DFT-LDA run on α-GeSe, nanosheet, number of layers: 1 finished: valence band maximum below the vacuum level = 4.99 eV [lab value: GeSe (orthorhombic (GeS-type, Pnma)): ionisation energy 5.47 eV (photoemission)]
DFT (PBEsol) run on BaThTe4 (C2/m), (110) surface plane, 11.4 Å thick finished: valence band maximum below the vacuum level = 4.84 eV
HSE06@PBE run on TlF-II, nanosheet, thickness of 2 layers finished: valence band maximum below the vacuum level = 6.48 eV
HSE06@PBE run on 3C-GaP, (110) surface plane, 3.9 Å thick finished: valence band maximum below the vacuum level = 6.08 eV [lab value: ionisation energy 5.98 eV (single crystal, (110) face, 1x1 surface)]
HSE06@PBE run on 1T-HfS2 (P-3m1), nanosheet, number of layers: 1 finished: valence band maximum below the vacuum level = 6.94 eV
DFT-LDA run on BiSb3Te6 (Pm), nanosheet, number of layers: 1 finished: valence band maximum below the vacuum level = 5.25 eV
revTPSS run on ordered W0.5Mo0.5S2 (Pm), nanosheet, number of layers: 1 finished: valence band maximum below the vacuum level = 5.84 eV
DFT (PBEsol) run on BaHCl, (100) surface slab, thickness ~9 Å, Pb replacing the outermost Ba atoms finished: valence band maximum below the vacuum level = 4.96 eV